First-principles data

When ZrTaNb4 [No. 12] is calculated with r2SCAN meta-GGA, the plasma frequency is 6.10 eV, the rms Fermi velocity is 4.12 ×10⁵ m/s, the resistivity times mean free path is 5.86 ×10⁻¹⁶ Ω m², the lowest plasma frequency is 5.17 eV, the highest plasma frequency is 6.81 eV and the resistivity times mean free path along best axis is 4.64 ×10⁻¹⁶ Ω m².
When Pd2SnAs [No. 14] is calculated with r2SCAN meta-GGA, the plasma frequency is 4.42 eV, the rms Fermi velocity is 5.98 ×10⁵ m/s, the resistivity times mean free path is 15.8 ×10⁻¹⁶ Ω m², the lowest plasma frequency is 4.17 eV, the highest plasma frequency is 4.75 eV and the resistivity times mean free path along best axis is 13.8 ×10⁻¹⁶ Ω m².
When MgZr2Ir9 [No. 123] is calculated with r2SCAN meta-GGA, the plasma frequency is 5.03 eV, the rms Fermi velocity is 4.31 ×10⁵ m/s, the resistivity times mean free path is 9.44 ×10⁻¹⁶ Ω m², the lowest plasma frequency is 4.00 eV, the highest plasma frequency is 5.47 eV and the resistivity times mean free path along best axis is 7.85 ×10⁻¹⁶ Ω m².
When Ca2Si3 [Cmcm] is calculated with r2SCAN meta-GGA, the plasma frequency is 3.60 eV, the rms Fermi velocity is 5.11 ×10⁵ m/s, the resistivity times mean free path is 20.9 ×10⁻¹⁶ Ω m², the lowest plasma frequency is 1.97 eV, the highest plasma frequency is 5.38 eV and the resistivity times mean free path along best axis is 9.71 ×10⁻¹⁶ Ω m².
We ran r2SCAN meta-GGA on LaZn5Al7 [No. 44] and found that its plasma frequency is 5.94 eV, its rms Fermi velocity is 7.81 ×10⁵ m/s, its resistivity times mean free path is 11.8 ×10⁻¹⁶ Ω m², its lowest plasma frequency is 5.83 eV, its highest plasma frequency is 6.11 eV and its resistivity times mean free path along best axis is 11.3 ×10⁻¹⁶ Ω m².
When ZnGa7Al4 [No. 2] is calculated with r2SCAN meta-GGA, the plasma frequency is 10.23 eV, the rms Fermi velocity is 13.7 ×10⁵ m/s, the resistivity times mean free path is 6.87 ×10⁻¹⁶ Ω m², the lowest plasma frequency is 9.75 eV, the highest plasma frequency is 10.64 eV and the resistivity times mean free path along best axis is 6.40 ×10⁻¹⁶ Ω m².
When TiNi15Zn4 [No. 123] is calculated with r2SCAN meta-GGA, the plasma frequency is 3.65 eV, the rms Fermi velocity is 3.05 ×10⁵ m/s, the resistivity times mean free path is 13.4 ×10⁻¹⁶ Ω m², the lowest plasma frequency is 2.49 eV, the highest plasma frequency is 4.11 eV and the resistivity times mean free path along best axis is 10.4 ×10⁻¹⁶ Ω m².
When SrMg3Pt2 [No. 12] is calculated with r2SCAN meta-GGA, the plasma frequency is 3.27 eV, the rms Fermi velocity is 4.75 ×10⁵ m/s, the resistivity times mean free path is 24.0 ×10⁻¹⁶ Ω m², the lowest plasma frequency is 2.94 eV, the highest plasma frequency is 3.67 eV and the resistivity times mean free path along best axis is 19.7 ×10⁻¹⁶ Ω m².
We ran r2SCAN meta-GGA on Pd8Zn2Se [No. 123] and found that its plasma frequency is 4.07 eV, its rms Fermi velocity is 3.95 ×10⁵ m/s, its resistivity times mean free path is 14.1 ×10⁻¹⁶ Ω m², its lowest plasma frequency is 4.02 eV, its highest plasma frequency is 4.10 eV and its resistivity times mean free path along best axis is 13.4 ×10⁻¹⁶ Ω m².
We ran r2SCAN meta-GGA on Rh2PdSn4 [No. 12] and found that its plasma frequency is 4.18 eV, its rms Fermi velocity is 6.54 ×10⁵ m/s, its resistivity times mean free path is 19.2 ×10⁻¹⁶ Ω m², its lowest plasma frequency is 3.25 eV, its highest plasma frequency is 4.64 eV and its resistivity times mean free path along best axis is 15.7 ×10⁻¹⁶ Ω m².
We ran r2SCAN meta-GGA on Fe6ZnGe6 [No. 191] and found that its plasma frequency is 2.33 eV, its rms Fermi velocity is 2.80 ×10⁵ m/s, its resistivity times mean free path is 31.1 ×10⁻¹⁶ Ω m², its lowest plasma frequency is 1.73 eV, its highest plasma frequency is 2.58 eV and its resistivity times mean free path along best axis is 27.8 ×10⁻¹⁶ Ω m².
When CoPdCu [No. 129] is calculated with r2SCAN meta-GGA, the plasma frequency is 5.57 eV, the rms Fermi velocity is 4.68 ×10⁵ m/s, the resistivity times mean free path is 10.3 ×10⁻¹⁶ Ω m², the lowest plasma frequency is 5.56 eV, the highest plasma frequency is 5.60 eV and the resistivity times mean free path along best axis is 9.75 ×10⁻¹⁶ Ω m².
When HoZnSn2 [No. 129] is calculated with r2SCAN meta-GGA, the plasma frequency is 5.29 eV, the rms Fermi velocity is 8.17 ×10⁵ m/s, the resistivity times mean free path is 15.3 ×10⁻¹⁶ Ω m², the lowest plasma frequency is 4.04 eV, the highest plasma frequency is 5.82 eV and the resistivity times mean free path along best axis is 13.1 ×10⁻¹⁶ Ω m².
When Ti4PdC2 [Cmcm] is calculated with r2SCAN meta-GGA, the plasma frequency is 3.16 eV, the rms Fermi velocity is 3.13 ×10⁵ m/s, the resistivity times mean free path is 16.4 ×10⁻¹⁶ Ω m², the lowest plasma frequency is 1.81 eV, the highest plasma frequency is 4.61 eV and the resistivity times mean free path along best axis is 8.22 ×10⁻¹⁶ Ω m².
When Ba2Pt3InGa4 [P-4m2] is calculated with r2SCAN meta-GGA, the plasma frequency is 4.07 eV, the rms Fermi velocity is 4.93 ×10⁵ m/s, the resistivity times mean free path is 15.2 ×10⁻¹⁶ Ω m², the lowest plasma frequency is 2.58 eV, the highest plasma frequency is 4.63 eV and the resistivity times mean free path along best axis is 11.9 ×10⁻¹⁶ Ω m².
When Mg5HfIr6 [No. 65] is calculated with r2SCAN meta-GGA, the plasma frequency is 6.69 eV, the rms Fermi velocity is 8.48 ×10⁵ m/s, the resistivity times mean free path is 9.70 ×10⁻¹⁶ Ω m², the lowest plasma frequency is 6.44 eV, the highest plasma frequency is 6.98 eV and the resistivity times mean free path along best axis is 9.00 ×10⁻¹⁶ Ω m².
When bcc elemental tantalum is calculated with r2SCAN meta-GGA, the plasma frequency is 8.94 eV, the rms Fermi velocity is 6.76 ×10⁵ m/s and the resistivity times mean free path is 4.33 ×10⁻¹⁶ Ω m². Measurements on Ta (Im-3m) find a plasma energy of 7.2 eV (295 K, Drude fit).
We ran r2SCAN meta-GGA on Sr2PdAu3Ga4 [No. 115] and found that its plasma frequency is 4.83 eV, its rms Fermi velocity is 6.47 ×10⁵ m/s, its resistivity times mean free path is 14.5 ×10⁻¹⁶ Ω m², its lowest plasma frequency is 3.36 eV, its highest plasma frequency is 5.41 eV and its resistivity times mean free path along best axis is 11.4 ×10⁻¹⁶ Ω m².
When Fe4CoRh3 [P4/mmm] is calculated with r2SCAN meta-GGA, the plasma frequency is 5.27 eV, the rms Fermi velocity is 4.08 ×10⁵ m/s, the resistivity times mean free path is 10.5 ×10⁻¹⁶ Ω m², the lowest plasma frequency is 5.10 eV, the highest plasma frequency is 5.36 eV and the resistivity times mean free path along best axis is 9.63 ×10⁻¹⁶ Ω m².
When Fe6Ni5Ir [No. 65] is calculated with r2SCAN meta-GGA, the plasma frequency is 5.46 eV, the rms Fermi velocity is 4.27 ×10⁵ m/s, the resistivity times mean free path is 8.32 ×10⁻¹⁶ Ω m², the lowest plasma frequency is 4.96 eV, the highest plasma frequency is 5.71 eV and the resistivity times mean free path along best axis is 7.37 ×10⁻¹⁶ Ω m².
When La6CBi2N [No. 225] is calculated with r²SCAN+rVV10, the plasma frequency is 4.35 eV, the rms Fermi velocity is 4.98 ×10⁵ m/s and the resistivity times mean free path is 14.0 ×10⁻¹⁶ Ω m².
When CaPtCuGa2 [No. 129] is calculated with r2SCAN meta-GGA, the plasma frequency is 5.18 eV, the rms Fermi velocity is 6.64 ×10⁵ m/s, the resistivity times mean free path is 13.2 ×10⁻¹⁶ Ω m², the lowest plasma frequency is 3.73 eV, the highest plasma frequency is 5.77 eV and the resistivity times mean free path along best axis is 10.5 ×10⁻¹⁶ Ω m².
When V2Ni6Pd [C2/m] is calculated with r2SCAN meta-GGA, the plasma frequency is 2.87 eV, the rms Fermi velocity is 2.11 ×10⁵ m/s, the resistivity times mean free path is 13.6 ×10⁻¹⁶ Ω m², the lowest plasma frequency is 2.49 eV, the highest plasma frequency is 3.09 eV and the resistivity times mean free path along best axis is 11.6 ×10⁻¹⁶ Ω m².
When CoIrS4 [P21/c] is calculated with r2SCAN meta-GGA, the plasma frequency is 1.55 eV, the rms Fermi velocity is 3.68 ×10⁵ m/s, the resistivity times mean free path is 80.3 ×10⁻¹⁶ Ω m², the lowest plasma frequency is 1.24 eV, the highest plasma frequency is 1.91 eV and the resistivity times mean free path along best axis is 55.1 ×10⁻¹⁶ Ω m².
We ran r2SCAN meta-GGA on Mg2Ru3Ga5 [No. 15] and found that its plasma frequency is 1.81 eV, its rms Fermi velocity is 2.27 ×10⁵ m/s, its resistivity times mean free path is 39.6 ×10⁻¹⁶ Ω m², its lowest plasma frequency is 1.33 eV, its highest plasma frequency is 2.38 eV and its resistivity times mean free path along best axis is 26.8 ×10⁻¹⁶ Ω m².
We ran r2SCAN meta-GGA on Ca2Ir3PdAs4 [No. 115] and found that its plasma frequency is 3.82 eV, its rms Fermi velocity is 5.20 ×10⁵ m/s, its resistivity times mean free path is 18.0 ×10⁻¹⁶ Ω m², its lowest plasma frequency is 2.14 eV, its highest plasma frequency is 4.43 eV and its resistivity times mean free path along best axis is 13.5 ×10⁻¹⁶ Ω m².
We ran r2SCAN meta-GGA on LiZnGe [No. 187] and found that its plasma frequency is 3.98 eV, its rms Fermi velocity is 8.03 ×10⁵ m/s, its resistivity times mean free path is 25.5 ×10⁻¹⁶ Ω m², its lowest plasma frequency is 2.46 eV, its highest plasma frequency is 4.55 eV and its resistivity times mean free path along best axis is 20.0 ×10⁻¹⁶ Ω m².
We ran r2SCAN meta-GGA on CaLa5Ir4 [No. 12] and found that its plasma frequency is 2.66 eV, its rms Fermi velocity is 4.01 ×10⁵ m/s, its resistivity times mean free path is 29.3 ×10⁻¹⁶ Ω m², its lowest plasma frequency is 2.27 eV, its highest plasma frequency is 3.15 eV and its resistivity times mean free path along best axis is 21.1 ×10⁻¹⁶ Ω m².
When Sr4MgPd [No. 15] is calculated with r2SCAN meta-GGA, the plasma frequency is 2.48 eV, the rms Fermi velocity is 3.40 ×10⁵ m/s, the resistivity times mean free path is 28.9 ×10⁻¹⁶ Ω m², the lowest plasma frequency is 2.29 eV, the highest plasma frequency is 2.66 eV and the resistivity times mean free path along best axis is 25.8 ×10⁻¹⁶ Ω m².
We ran r2SCAN meta-GGA on SrPt2Zn2 [No. 139] and found that its plasma frequency is 4.19 eV, its rms Fermi velocity is 6.93 ×10⁵ m/s, its resistivity times mean free path is 21.4 ×10⁻¹⁶ Ω m², its lowest plasma frequency is 2.16 eV, its highest plasma frequency is 4.90 eV and its resistivity times mean free path along best axis is 15.9 ×10⁻¹⁶ Ω m².
When Ca2Ga5Al3 [No. 115] is calculated with r2SCAN meta-GGA, the plasma frequency is 4.68 eV, the rms Fermi velocity is 9.65 ×10⁵ m/s, the resistivity times mean free path is 23.4 ×10⁻¹⁶ Ω m², the lowest plasma frequency is 2.32 eV, the highest plasma frequency is 5.49 eV and the resistivity times mean free path along best axis is 17.3 ×10⁻¹⁶ Ω m².
We ran r2SCAN meta-GGA on Y2ScIr2 [No. 127] and found that its plasma frequency is 2.82 eV, its rms Fermi velocity is 3.52 ×10⁵ m/s, its resistivity times mean free path is 23.8 ×10⁻¹⁶ Ω m², its lowest plasma frequency is 2.79 eV, its highest plasma frequency is 2.86 eV and its resistivity times mean free path along best axis is 23.7 ×10⁻¹⁶ Ω m².